1. tetragonal Pd$_{3}$Al$_{2}$ (I4/mmm, No. 139): r²SCAN with the coupling to phonons Sommerfeld coefficient γ in r2SCAN, with any correction for spin-orbit coupling 4.42 mJ/(mol K²)
2. rhombohedral Ca$_{3}$Ga$_{2}$O$_{6}$ (R-3m, No. 166), (10-14)-oriented surface: r²SCAN+rVV10 (remark: perhaps lowered by a distortion) surface energy 1.25 J/m2
3. tetragonal Li$_{3}$Sc$_{2}$ (I4/mmm, No. 139): r2SCAN meta-GGA density 1.73 g/cm³, energy above competing phases 211 meV/atom, cohesive energy 2.35 eV/atom, states at Fermi level 0.95 per eV per atom
4. Na2ZrS3 (C2/m), temperature: 300, mass of: Na, mass: 39.1: Boltzmann equation in r²SCAN, with Na's mass set to 39.1 share of the lattice thermal conductivity that is tunnelling between modes at 300 K by the Boltzmann equation in r2SCAN, with one element's mass changed 12.00 %, share of the heat-carrying phonons' scattering that is by four-phonon collisions at 300 K by the Boltzmann equation in r2SCAN, with one element's mass changed 13.0 %, free path beyond which half of the heat is carried at 300 K by the Boltzmann equation in r2SCAN, with one element's mass changed 22.3 nm, lattice thermal conductivity along a at 300 K by the Boltzmann equation in r2SCAN, with one element's mass changed 2.53 W/(m K), lattice thermal conductivity along b at 300 K by the Boltzmann equation in r2SCAN, with one element's mass changed 2.14 W/(m K), lattice thermal conductivity along c at 300 K by the Boltzmann equation in r2SCAN, with one element's mass changed 1.68 W/(m K)
5. tetragonal Cd$_{2}$GeSe$_{4}$ (I-42m, No. 121), (101)-oriented surface: r2SCAN meta-GGA ionization potential 6.10 eV
6. cubic YBi$_{3}$O$_{6}$ (Ia-3, No. 206): r2SCAN meta-GGA volume 16.5 Å³/atom
7. orthorhombic Sc$_{2}$GeAs (Cmcm, No. 63): G0W0 from r²SCAN lifetime of electrons at 2 eV by G0W0 8.0 fs, inelastic mean free path of electrons at 2 eV by G0W0 2.3 nm, inelastic mean free path of electrons at 5 eV by G0W0 0.7 nm, lifetime of holes at 2 eV by G0W0 10.5 fs, inelastic mean free path of holes at 2 eV by G0W0 3.4 nm
8. monoclinic PdV$_{2}$O$_{6}$ (C2/c, No. 15), (11-1)-oriented surface: r²SCAN+U surface energy 0.50 J/m2
9. orthorhombic MnMoN$_{2}$ (Pbcm, No. 57): r2SCAN meta-GGA formation energy -0.64 eV/atom
10. cubic LiAlSi (F-43m, No. 216): r2SCAN meta-GGA lattice thermal conductivity in its best direction at 300 K by the Boltzmann equation in r2SCAN 21.00 W/(m K)
11. alpha-Na$_{2}$UO$_{4}$: r2SCAN meta-GGA volume 13.8 Å³/atom [expt.: Na2UO4 (Pccn): volume = 14.49 Å³/atom (diffraction)]
12. orthorhombic Ba$_{2}$SrIr (Immm, No. 71): the Boltzmann equation for a metal (on r²SCAN's electron-phonon coupling, with PBEsol's spin-orbit correction) mean free path of electrons at 300 K in r2SCAN, with any correction for spin-orbit coupling 10.1 nm, phonon-limited resistivity at 300 K in r2SCAN, with any correction for spin-orbit coupling 45.49 μΩ cm, resistivity at 300 K of a square wire 8 nm wide in r2SCAN, with any correction for spin-orbit coupling 92.3 μΩ cm, Drude lifetime of the electrons at 300 K in r2SCAN, with any correction for spin-orbit coupling 24.1 fs, ratio of the highest to the lowest resistivity by direction 1.36, phonon-limited resistivity at 300 K along the best direction 40.22 μΩ cm
13. alpha-BeO, (10-10)-oriented surface: r2SCAN meta-GGA ionization potential 7.35 eV
14. Ag2BiO3 (Pnn2): HSE06 hybrid DFT magnetic moment 0.00 μB/atom
15. tetragonal ordered Mg$_{0.2}$Zn$_{0.8}$Ag (P4/mmm, No. 123), (111)-oriented surface: r2SCAN meta-GGA surface energy 1.03 J/m2
16. marcasite FeS$_{2}$ (Pnnm, No. 58): r²SCAN+rVV10 magnetic moment 0.00 μB/atom